Calculated properties

| crystal | space group | functional | V/N [A^3/atom] | experimental value |
|---|---|---|---|---|
| LaRu3As2 | P6/mmm | r2SCAN | 17.5 | - |
| orthorhombic MnO₃Cl | Cmc2₁ | PBE | 23.7 | - |
| tetragonal MnFe₂P | I-4 | PBE | 11.3 | - |
| scheelite-type BaMoO4 | I41/a | HSE06 | 16.9 | volume = 16.67 Å³/atom (298 K, diffraction) |
| Sr2Ac6O11 | R-3m | r2SCAN | 18.3 | - |
| rhombohedral NiMnCr₂O₆ | R3 | r2SCAN | 9.5 | - |
| kesterite CZTS | - | r2SCAN | 19.8 | volume = 20.02 Å³/atom (293 K, diffraction) |
| rhombohedral KCu₃S₂ | R-3m | PBE | 25.9 | KCu3S2 (C2/m): volume = 18.23 Å³/atom (diffraction) |
| rhombohedral Sr₂YN₂Cl | R-3m | r2SCAN | 19.5 | - |
| tetragonal Ta₄VSi₃ | I4/mcm | PBE | 15.4 | - |
| GeI2Br | C2/m | r²SCAN+D4 | 41.5 | - |
| monoclinic NiPdCl₄ | P2₁/m | r²SCAN+U+rVV10 | 22.4 | - |
| monoclinic Mn₂OF₂ | C2/c | r²SCAN+U | 12.6 | - |
| monoclinic SrCaHf₂O₆ | P2₁/m | r2SCAN | 13.2 | - |
| CsCuCl5 | C2/c | PBE | 33.5 | - |
| monoclinic Al₃AsO₆ | P2₁/m | r²SCAN+rVV10 | 10.5 | - |